Calculated properties

Th₂Cu₇Ga₃ (P2/m, monoclinic) by DFT-r2SCAN => computed energy band gap 0.00 eV
Ag₂₄ReP₂₃S₂₄ (Cm, monoclinic) by DFT-HSE06 => computed energy band gap 0.81 eV
scheelite lutetium orthovanadate by DFT-HSE06 => computed energy band gap 4.17 eV; vs expt.: LuVO4 (I41/amd): band gap 3.76 eV (optical absorption)
ScNbGe (I4/mmm, tetragonal) by DFT-r2SCAN => computed energy band gap 0.00 eV